MgIr2 (P6_3/mmc, no. 194) was studied in PBE, where its average volume per atom equals 16.5 Å³/atom. Measurements on it find a volume of 16.17 Å³/atom (diffraction). Within HSE06, zinc-blende beryllium selenide is found to have a calculated minimum direct band gap of 5.38 eV. Measurements on it find a smallest direct gap of 5.5 eV (zincblende, direct gap at zone centre).